First-principles data

GGA-PBE gives AgCu3Ni2Sn2 intermetallic [Amm2] (-1.5% biaxial strain in the (010) plane) a volume of 14.7 A^3/atom.
GGA-PBEsol predicts that Y2PbSnO6 (yttrium lead tin oxide) [R32] has a reciprocal of the direction-averaged inverse hole effective mass of 2.655 mₑ.
GGA-PBEsol gives Ta4MnS8 (tantalum manganese sulfide) [P6_3/mmc] (+3% shear strain between [1-100] and [11-20]) (remark: not the ground state) a D(E) averaged from about 0.4 eV below to about 0.4 eV above E_F of 0.383 states/eV per atom, a spin polarisation of the electronic states near the Fermi level of 24.94 %, a largest local spin magnetic moment μ_spin of 3.187 μ_B, a ΔE vs. the undeformed cell of 3.691 meV per atom and a tangential stress of 2.331 GPa. In the lab, unstrained Mn0.25TaS2 (alloy) shows an ordered moment of 4.2 μB (for Mn, 4.2 K).
DFT-LDA predicts that a 2D form of C has an average in-plane Young's modulus of the sheet of 337.7 N/m.
WC predicts that Zr2CN [P4/mmm] has a D(E) averaged from about 0.2 eV below to about 0.2 eV above E_F of 0.257 states/eV per atom and an average electron speed at the Fermi level of 7.912 10⁵ m/s.
MACE-MPA-0+D3(BJ) (machine-learned potential) gives HfSnS2Se2 [P3m1] (at 1 GPa) (remark: without LO-TO splitting) a highest optical phonon frequency at Γ of 323 1/cm.
HSE06@PBE gives rock-salt KCl [Fm-3m] a computed energy band gap of 6.55 eV. When KCl (Fm-3m) is measured, the band gap is 8.5 eV (rock-salt, approximate).
TPSS gives ordered Ta0.5Nb0.5P [R-3m] a D(E) averaged from about 0.2 eV below to about 0.2 eV above E_F of 0.734 states/eV per atom.
MACE-MPA-0 (machine-learned potential) gives CoNi2Pd intermetallic [Cmmm] a volume of 12.2 A^3/atom.
GGA-PBEsol gives Al8C4S3O [R3m] (+0.5% biaxial strain in the (0001) plane) (remark: doubtful) a reciprocal of the direction-averaged inverse hole effective mass of 0.469 mₑ.
rigid-ion Morse (force field) gives SnSi2O6 [C2] (-1% uniaxial strain along [001]) a volume of 14.7 A^3/atom.
PET-MAD-S 1.6 (machine-learned potential) gives auricupride (AuCu3) a volume of 13.1 A^3/atom. When AuCu3 (Pm-3m) is measured, the volume is 13.08 Å³/atom (diffraction).